First-principles data

Formula, Symmetry, Case, Method, Remark, Result, experiment
hexagonal Zn3SSe2 (10-10) surface, "P63mc, #186", 10.3 Å thick layer, RPBE+U, doubtful: it includes the strain energy of another functional's geometry, surface formation energy 0.22 J/m², -
trigonal ordered Ga0.5Al0.5Te, "P3m1, #156", "2D sheet, 2-layer-thick film", PBE+D3(BJ), doubtful, CBM depth below vacuum 3.51 eV, -
monoclinic GeBiSbTe4, "Pm, #6", "2D sheet, thickness 1 layer", PBE, doubtful, CBM depth below vacuum 4.56 eV, -
tetragonal ordered Ta0.5Nb0.5Ru, "P4/mmm, #123", -, PET-MAD-S 1.6 (machine-learned potential), -, C44 33.58 GPa; Hill-averaged Poisson ratio 0.383; polycrystalline longitudinal sound velocity 4.578 km/s; polycrystalline shear wave velocity 1.997 km/s; elastic Debye temperature θ_D 266.9 K, -
wurtzite CdTe, P63mc, "(10-10) surface, 4.0 Å film", PBE+D3, -, valence band maximum below the vacuum level 5.30 eV, CdTe (phase not stated): ionisation energy = 5.78 eV (photothreshold)
B2 MgSc, Pm-3m, "(110) surface, 12.6 Å film", MACE-MPA-0 (machine-learned potential), -, surface formation energy 0.98 J/m², -
HfTi2N3, Immm, -, PET-MAD-S 1.6 (machine-learned potential), -, polycrystalline shear wave velocity 4.081 km/s; elastic Debye temperature θ_D 619.8 K, -
rhombohedral iron palladium (FePd), "R-3m, #166", -, SevenNet-l3i5 (machine-learned potential), -, C44 39.58 GPa, -
monoclinic ordered Al0.125In0.375Ga0.5Sb, "Cm, #8", -, revPBE, doubtful: it includes the strain energy of another functional's geometry, mixing enthalpy with respect to Cm InGaSb2 and Cm AlGaSb2 4.187 meV per atom, -
PtNiSi2, -, "(010) thin film, film thickness ~12 Å, plane indexed on the ordered lattice, Pd replacing the outermost Pt atoms", PBEsol, -, DOS near E_F (about ±0.2 eV) 0.481 states/eV per atom, -
trigonal Ga4Al2N3P3, "P3m1, #156", "neutral interstitial phosphorus, 36-atom simulation cell", PBE+D4, "doubtful: the moment doesn't fit the electron count, so bands are partly filled on this k-mesh", net μ_spin per cell 0.799 μB; largest atomic spin magnetic moment 0.376 μB, -
α-Bi2Pd (010) surface, "C2/m, #12", 6.5 Å thick layer, r2SCAN, -, calculated energy gap 0.00 eV, "bulk Bi2Pd (C2/m): band gap = 0 eV (a metal, no gap)"
T2-MgAl2C2 (10-11) surface, -, 5.2 Å thick layer, HSE06@PBE, -, valence band maximum below the vacuum level 4.07 eV, -
monoclinic silicon(IV) oxide (SiO2), "P21, #4", "(100) surface, 13.0 Å thick layer", LDA, -, valence band maximum below the vacuum level 7.15 eV, SiO2 (amorphous): ionisation energy = 9.4 eV
orthorhombic cadmium monoantimonide (CdSb), "Pbca, #61", "(010) surface, 12.4 Å thick layer", PBEsol, -, valence band maximum below the vacuum level 4.41 eV, -
PdIr, R-3m, -, r2SCAN, -, DOS near E_F (about ±0.2 eV) 1.163 states/eV per atom; average electron speed at the Fermi level 4.247 10⁵ m/s, -
tetragonal ordered In0.5Ga0.5YN2, "P-42m, #111", "zinc-for-indium substitution, substitution level 1/4", PBE, -, lattice constant a 5.102 Å; unit-cell edge length c 4.852 Å; average distance from the dopant site to its 4 nearest neighbors 2.149 Å; relative change in volume per atom -1.594 %, -
tetragonal ordered Sn0.5Si0.5O2, "P-421m, #113", "neutral antisite tin on the silicon sublattice, 24-atom simulation cell", PBE, -, mean radial shift ⟨Δr⟩ of the defect's first neighbours (negative if inward) 0.177 Å; maximum atomic displacement in the host lattice 0.229 Å, -
Sn7ZnO8, Cm, -, SevenNet-0+D3(BJ) (machine-learned potential), without LO-TO splitting, top zone-centre optical mode 466 cm^-1, -
triclinic Te2Se, "P1, #1", -, PET-OMAD-S (machine-learned potential), -, atomic volume 28.5 Å³ per atom, -
GeSb2Se4, R3m, "sheet, 2 layers", LDA, -, cleavage energy E_cl 0.38 J/m², -
tetragonal ZrNb2CN2 (001) surface, "I4/mmm, #139", 6.7 Å thick layer, PBEsol, -, mean nearest-neighbour distance 2.157 Å; slab thickness d between the centres of the outermost atoms 4.618 Å; shortest interatomic distance 2.063 Å, -
monoclinic ordered In0.8Ga0.2P0.8As0.2 (010) surface, "Cm, #8", 8.2 Å thick layer, PET-OMat-S+D3(BJ) (machine-learned potential), -, surface formation energy 0.77 J/m², -
ZrTiO4, -, "(001) film, about 8 Å thick ({001} on the underlying tetragonal axes), with Se for the outermost O", HSE06, -, calculated lowest direct bandgap 1.928 eV, -